* ordered Hf2In0.5Ga0.5 [Cmmm, no. 65]: GGA-PBEsol D(E) averaged from about 0.2 eV below to about 0.2 eV above E_F 0.430 states/eV per atom
* Mn2CaSb2 [P-3m1, no. 164], (0001) plane strained biaxially by +2%: LDA (VWN) (remark: not the ground state) D(E) averaged from about 0.2 eV below to about 0.2 eV above E_F 1.173 states/eV per atom, spin polarization ratio near the Fermi energy -43.60 %, largest atomic spin magnetic moment 2.828 Bohr magnetons; vs measured: unstrained Mn2CaSb2 (trigonal CaAl2Si2-type, P-3m1): ordered moment = 2.8 μB (for Mn, neutron diffraction)